orthorhombic HfAlGe (Cmcm, #63), -1.5% isotropic strain within the (001) plane; SOGGA; volume per atom 17.0 A^3/atom
Sc5CN4 (I4/m); PET-OMAD-S (machine-learned potential); volume per atom 11.4 A^3/atom
ZrV2C2 (Immm); HSE06; volume per atom 12.1 A^3/atom
Ru6Al4CuNi (P3m1); PET-OMat-S (machine-learned potential); volume per atom 13.9 A^3/atom
monoclinic Ba₂SnTe₃ (C2/c, #15), at a pressure of 4.5 GPa; r²SCAN; volume per atom 36.6 A^3/atom
trigonal ordered Mg₀.₂₅Zn₀.₇₅S₀.₂₅Se₀.₇₅ (P3m1, #156); r²SCAN; volume per atom 22.7 A^3/atom
trigonal ordered In₀.₇₅Ga₀.₂₅Se (P3m1, #156); rev-vdW-DF2; volume per atom 28.6 A^3/atom
rhombohedral Ni₂CuAl₄ (R3̄m, #166); PBEsol; volume per atom 13.3 A^3/atom
tetragonal Y₂FeAu (P4/mmm, #123), -0.75% isotropic strain within the (001) plane; SevenNet-0 (machine-learned potential); volume per atom 21.8 A^3/atom
La2Dy2Ge2O (I4/mmm); HSE06; volume per atom 24.5 A^3/atom
cubic RuSn₂ (Fm3̄m, #225); HSE12s; volume per atom 20.7 A^3/atom; vs experiment: RuSn2 (I4/mcm): volume = 19.37 Å³/atom (diffraction)
SnC2O4 (C2/c), -0.5% biaxial strain in the (001) plane; r²SCAN+rVV10; volume per atom 13.1 A^3/atom
orthorhombic Sc₄Se (Cmce, #64); PBEsol; volume per atom 23.6 A^3/atom
orthorhombic Ni₂Si (Pnma, #62), [010] axis strained uniaxially by -1%; HSE06; volume per atom 10.7 A^3/atom; vs experiment: unstrained Ni2Si (Pnma): volume = 10.87 Å³/atom (diffraction)
trigonal Lu₂S₂Te (P3̄m1, #164); r²SCAN; volume per atom 25.2 A^3/atom
rhombohedral CsHgN₃O₆ (R3, #146), -4.5% isotropic strain within the (0001) plane; PET-OMat-S (machine-learned potential); volume per atom 16.1 A^3/atom
trigonal ZnO (P3m1, #156), +2.4% isotropic strain within the (0001) plane; PET-OMAD-S (machine-learned potential); volume per atom 12.1 A^3/atom; vs experiment: unstrained ZnO (P63mc): volume = 11.90 Å³/atom (293 K, diffraction)
orthorhombic Au₆InSb (Pmm2, #25), [100] axis strained uniaxially by -1.5%; PET-MAD-S 1.6 (machine-learned potential) (remark: doubtful: it relaxed to a cell whose proportions differ from the given one's by over 8%); volume per atom 19.3 A^3/atom
ReSTe (F-43m), -1.5% uniaxial strain along [110]; r²SCAN; volume per atom 21.5 A^3/atom; vs experiment: unstrained ReSTe (F-43m): volume = 21.11 Å³/atom (296 K, diffraction)
rhombohedral Rb₂ZrI₃Br₃ (R3̄m, #166); PBEsol; volume per atom 38.1 A^3/atom
triclinic C₆H₈N₃O₅Re (P1̄, #2); HSE06+D3(BJ); volume per atom 10.3 A^3/atom; vs experiment: volume = 10.56 Å³/atom (292 K, diffraction)
SrMg5Pb2O (Cm); HSE06; volume per atom 22.6 A^3/atom
Cu2TiSeTe2 (Cmc21); BEEF-vdW; volume per atom 22.6 A^3/atom
orthorhombic RuGa (Immm, #71); PET-MAD-S 1.6 (machine-learned potential); volume per atom 14.3 A^3/atom; vs experiment: RuGa (Pm-3m): volume = 13.64 Å³/atom (diffraction)